Formula & Space group & Case & Method & Remark & Result & experiment \\
\hline
wurtzite cadmium selenide & P63mc & - & r2SCAN+D3 & - & εs 9.6 & static permittivity = 10.6 (hexagonal, 298 K) \\
stage-1 rubidium graphite & - & - & HSE06 & - & lattice parameter a 4.945 Å; cell parameter along the b axis 8.565 Å; length of lattice vector c 22.543 Å & a = 4.94, c = 22.73 Å (KC8 type, on the paper's own axes) \\
MgTe2O5 & Pbcn & - & revPBE & - & ion-clamped dielectric constant 4.26 & - \\
M'-YTaO4 & P2/c & - & HSE06 & - & lattice parameter a 5.110 Å; cell parameter along the b axis 5.477 Å; length of lattice vector c 5.291 Å; β 96.49 deg & a = 5.11, c = 5.292 Å (XRD, on the paper's own axes) \\
Ba2CuTeO6 & C2/m & - & PBE & it relaxed far from the starting structure; the highest of several in any direction & ωLO(q → 0) 638 cm^-1 & - \\
double perovskite lanthanum magnesium titanate & - & structure relaxed with r2SCAN+rVV10 & r²SCAN & - & ion-clamped dielectric constant 4.82 & - \\
WOCl4 & I4 & on the r2SCAN+rVV10 structure & diffusion Monte Carlo & - & crystal cohesive energy 3.90 eV/atom & - \\
layered LiCoO2 & R-3m & - & PBE & - & NAC-corrected ω_max at Γ 608 cm^-1 & - \\
zircon-type lutetium orthovanadate & I41/amd & - & r2SCAN+rVV10 & the highest of several in any direction & ωLO(q → 0) 978 cm^-1 & - \\
manganese aluminate spinel & Fd-3m & - & revTPSS & - & E_form -2.62 eV/atom & formation enthalpy = -501.4 kcal/mol, or -3.106 eV/atom (spinel, 298 K) \\
cubic gallium arsenide & - & - & revPBE+D3 & - & ion-clamped dielectric constant 13.2 & electronic permittivity = 10.9 (used at 9-11 um) \\
L10 TiRh & - & - & SCAN & - & atomic volume 14.6 Å³/atom & volume = 14.95 Å³/atom (diffraction) \\
CsCl-type LuPd & - & - & PET-MAD (a learned potential that was trained on r2SCAN), at its own relaxed structure and not DFT's & - & E_form -0.95 eV/atom & - \\
lithium oxide (Li2O) & Fm-3m & - & BEEF-vdW & - & atomic volume 8.4 Å³/atom & volume = 8.23 Å³/atom (diffraction) \\
half-Heusler TiPtSn & F-43m & - & revPBE+D3 & - & E_form -0.75 eV/atom & - \\
alpha-strontium metatantalate & - & - & r2SCAN+D3 & - & lattice parameter a 11.010 Å; cell parameter along the b axis 7.618 Å; length of lattice vector c 5.606 Å & a = 11.013, b = 7.632, c = 5.621 Å (diffraction, on the paper's own axes) \\